Computed values

Compound	Symmetry	Case	experiment	Theory	Remark	Result
Cd4SSe2Te	R3m	+2% biaxial strain in the (10-10) plane, other dimensions held	-	GGA-PBEsol	-	min. optical phonon freq. at Γ (imag. as negative) 26.39 cm^-1
RbYSeTe	#160	-	-	GGA-PBEsol	-	hole effective mass m_h* harmonically averaged over directions 0.359 mₑ; polycrystalline shear modulus in the Voigt-Reuss-Hill approximation 20.74 GPa; E_VRH 51.76 GPa; elastic stiffness c11 64.27 GPa; elastic stiffness c12 17.88 GPa
In4GaP4Bi	#44	-	-	PET-MAD-S 1.6 (machine-learned potential)	-	average volume per atom 27 Å³/atom
SrZnW2O8	#82	-	-	r²SCAN	-	average volume per atom 13 Å³/atom
ordered Cs0.5K0.5AgO2	#5	-1% biaxial strain in the (001) plane	-	r2SCAN+D3(BJ)	-	static dielectric constant κ 7
zinc-blende indium monophosphide	-	+3.6% shear strain between [001] and [110]	-	vdW-DF-cx	-	min. optical phonon freq. at Γ (imag. as negative) 294.6 cm^-1
LaMn2Al2C	P4/mmm	-	-	HSE	doubtful	average volume per atom 17 Å³/atom
ordered BeSe0.25Te0.75	#115	at 2 GPa	-	LDA	-	average volume per atom 20 Å³/atom
TiIrP	F-43m	-	-	r²SCAN	-	ΔH_f -1.1 eV per atom
Sc2ZrN	#71	-	-	r²SCAN	-	average volume per atom 18 Å³/atom
ordered Hf3Te0.5Se1.5	#38	-	-	r2SCAN+rVV10	-	average volume per atom 22 Å³/atom
Cd3HgZn2Te6	#156	at 0.5 GPa	-	PET-OMat-S (machine-learned potential)	-	min. optical phonon freq. at Γ (imag. as negative) 17.15 cm^-1
Ca2HfVSb4	#10	-	-	MACE-MPA-0 (machine-learned potential)	without LO-TO splitting	maximum zone-center phonon frequency (no LO-TO splitting) 189 cm^-1
Sn2Pb5Si	#156	-	-	WC	-	electronic density of states near the Fermi level (within about 0.2 eV) 0.283 states/eV per atom
MgB2GeO6	#148	+3% biaxial strain in the (11-20) plane	-	LDA	-	strain energy 15.65 meV per atom; half-trace of the in-plane stress tensor (compression negative) 9.219 GPa
red zinc diphosphide	-	+3% biaxial strain in the (001) plane	unstrained ZnP2 (P41212): refractive index 3.115 (single crystal, at 632.8 nm, along c, 293 K)	r2SCAN+D3(BJ)	-	mean electronic dielectric constant ε_∞ 9.062; n_∞ (orientational average) 3.010
Sc3PdGa3Ge2	#189	-	-	LAK	-	electronic density of states near the Fermi level (within about 0.2 eV) 0.409 states/eV per atom
ordered Rb0.5Cs0.5ScSe2	#187	-	-	r²SCAN	-	ΔH_f -1.9 eV per atom
FeCo2Sb	#139	-	-	GGA-PBEsol	-	ΔH_f 0.0 eV per atom
SrAl2C2	#164	+2.4% biaxial strain in the (0001) plane	-	rSCAN	-	theoretical bandgap 0.7 eV
CdZn5S4Te2	#156	-	-	HSE	-	average volume per atom 24 Å³/atom
RaSrBr4	R-3m	+3% biaxial strain in the (0001) plane	-	r²SCAN	without LO-TO splitting	maximum zone-center phonon frequency (no LO-TO splitting) 126 cm^-1
AuZn2AlTe4	#121	-	-	r²SCAN	-	hole effective mass m_h* harmonically averaged over directions 0.250 mₑ
sodium hydroselenide	#11	-	-	LDA	-	CBM effective mass 0.26 mₑ